Computed values

Ga$_{12}$Th (Fm$\bar{3}$m) | r2SCAN+SOC | V/N 22.0 Å3/atom
B$_{2}$MgO$_{6}$Sr$_{2}$ (C2/m) | PBE | V/N 11.7 Å3/atom; vs experimental value: volume = 11.35 Å³/atom (113 K, diffraction)
AlGeNTi (P$\bar{6}$m2) | rev-vdW-DF2 | unit-cell edge length a 3.069 angstrom | unit-cell edge length c 16.14 angstrom | D$_{calc}$ 4.074 g/cc | nearest-neighbor distance averaged over all atoms 2.372 angstrom | minimum first-shell distance around Al 2.788 angstrom | longest Al–X distance (X = first-shell neighbor) 3.069 angstrom
ordered GaP$_{0.5}$As$_{0.5}$ (P3m1), -3% biaxial strain in the (0001) plane | PBEsol | strain energy E$_{s}$ 23.94 meV per atom | mean in-plane stress σ$_{∥}$ (positive = tensile) -6.135 GPa
AuITe$_{2}$ (Pmma) | PBE+D3 (remark: doubtful) | N(E) within ~0.2 eV of E$_{F}$ 0.121 states/eV per atom
GeNiSiTi (Pm), +1.6% biaxial strain in the (001) plane | PBE | V/N 14.8 Å3/atom
DyLaRu6C4 (P6/mmm), +1.2% biaxial strain in the (11-20) plane | PBE | unit-cell edge length a 5.566 angstrom | unit-cell edge length c 5.885 angstrom | D$_{calc}$ 10.15 g/cc | nearest-neighbor distance averaged over all atoms 2.290 angstrom | minimum first-shell distance around C 2.154 angstrom | longest C–X distance (X = first-shell neighbor) 2.207 angstrom
Al$_{4}$As$_{2}$PSb (Pm), -0.75% uniaxial strain along [001] | PET-MAD-S 1.6 (machine-learned potential) | V/N 23.8 Å3/atom